CdCl2-type CoCl<sub>2</sub>; r²SCAN+SOC; largest atomic spin magnetic moment 2.623 Bohr magnetons; largest magnitude of the atomic orbital moment μ<sub>L</sub> 0.084 Bohr magnetons [lab value: ordered moment = 3.1 μB (rhombohedral, for Co, neutron diffraction)]
EuMg2H6 [P4/mmm], neutral H vacancy (14-fold site), 36-atom cell; r²SCAN; largest atomic spin magnetic moment 6.796 Bohr magnetons
VSe<sub>2</sub> [Cmcm, no. 63]; r²SCAN+D3(BJ); largest atomic spin magnetic moment 1.102 Bohr magnetons
V<sub>5</sub>S<sub>8</sub> [C2/m, no. 12]; r²SCAN+D3(BJ)-ATM; largest atomic spin magnetic moment 1.877 Bohr magnetons [lab value: ordered moment = 1.5 μB (for V, neutron diffraction)]
MnFe<sub>2</sub>Ni [P-6m2, no. 187], (11-20) surface, 4.9-Å-thick slab; PBEsol (remark: doubtful: the cells may differ in a second way, such as a distortion that only some of them made, so their differences needn't come from the stated change); largest atomic spin magnetic moment 3.785 Bohr magnetons
Sr<sub>15</sub>TaO<sub>16</sub> [Im-3m, no. 229]; WC (remark: doubtful); largest atomic spin magnetic moment 0.091 Bohr magnetons
YbNiC<sub>2</sub> [Amm2, no. 38], (010) surface, 4.5-Å-thick slab; r²SCAN (remark: 4f levels left out; 4f moments left out); largest atomic spin magnetic moment 0.000 Bohr magnetons
VNbO<sub>4</sub> [C2/m, no. 12], (110) surface, 7.3-Å-thick slab; r²SCAN+D3(BJ)-ATM; largest atomic spin magnetic moment 1.586 Bohr magnetons
O3-NaCoO<sub>2</sub>, (11-20) surface, 7.2-Å-thick slab; HSE06; largest atomic spin magnetic moment 2.913 Bohr magnetons
CrSeI [P2<sub>1</sub>/m, no. 11]; r²SCAN+SOC; largest atomic spin magnetic moment 3.224 Bohr magnetons; largest magnitude of the atomic orbital moment μ<sub>L</sub> 0.015 Bohr magnetons
EuCl<sub>2</sub> [Pnma, no. 62]; HSE03; largest atomic spin magnetic moment 6.936 Bohr magnetons
Sr<sub>2</sub>ZrMnO<sub>6</sub> [Fm-3m, no. 225]; r²SCAN+SOC (remark: not the ground state); largest atomic spin magnetic moment 2.752 Bohr magnetons; largest magnitude of the atomic orbital moment μ<sub>L</sub> 0.018 Bohr magnetons
Ti<sub>3</sub>VO<sub>8</sub> [Immm, no. 71], (010) surface, 9.7-Å-thick slab; rMS-RPBEl; largest atomic spin magnetic moment 0.973 Bohr magnetons
RbBe2F5 [C2], neutral H interstitial, 32-atom cell; HSE06 (remark: doubtful); largest atomic spin magnetic moment 0.823 Bohr magnetons
Y<sub>2</sub>MnZrS<sub>6</sub> [R3, no. 146], Zr<sub>Y</sub><sup>×</sup> (site 2 of 2), calculated in a cell of 30 atoms; r²SCAN; largest atomic spin magnetic moment 4.420 Bohr magnetons
Co<sub>3</sub>C<sub>2</sub>Se<sub>2</sub>O<sub>10</sub> [C2/m, no. 12]; TM; largest atomic spin magnetic moment 2.663 Bohr magnetons
MnFe<sub>2</sub>F<sub>8</sub> [I-42m, no. 121], (101) surface, 8.7-Å-thick slab; PBEsol (remark: not the ground state; doubtful: the result may have an error that comes from the set-up or the analysis); largest atomic spin magnetic moment 3.758 Bohr magnetons
La<sub>2</sub>NiTiO<sub>6</sub> [R-3, no. 148], (11-20) surface, 5.6-Å-thick slab; r²SCAN (remark: not the ground state); largest atomic spin magnetic moment 1.610 Bohr magnetons
Sr<sub>4</sub>HgSn<sub>2</sub> [R-3m, no. 166], Sb<sub>Sn</sub>, sublattice concentration 1/8; r²SCAN+rVV10; largest atomic spin magnetic moment 0.036 Bohr magnetons
CdMn<sub>2</sub>Br<sub>6</sub> [C2/m, no. 12], freestanding sheet, 2-layer-thick film; HSE06; largest atomic spin magnetic moment 4.569 Bohr magnetons
FeNiTe [P-3m1, no. 164], freestanding sheet, 1 ML; rVV10 (remark: doubtful: differences from other cells or methods may come from unequal k-meshes, smearings or other settings); largest atomic spin magnetic moment 2.427 Bohr magnetons; magnetocrystalline anisotropy energy (MAE, easy axis positive) 0.008 meV per atom; E<sub>MCA</sub>/A of the film (> 0 for easy axis) 0.052 mJ/m²
PrAsTe [Pnma, no. 62]; r²SCAN+SOC; largest atomic spin magnetic moment 1.888 Bohr magnetons; largest magnitude of the atomic orbital moment μ<sub>L</sub> 0.369 Bohr magnetons
LaMnF<sub>5</sub> [C2/c, no. 15]; PBEsol+U (remark: not the ground state); largest atomic spin magnetic moment 4.698 Bohr magnetons
SrV<sub>3</sub>O<sub>7</sub> [Pmmn, no. 59]; PBEsol; largest atomic spin magnetic moment 0.736 Bohr magnetons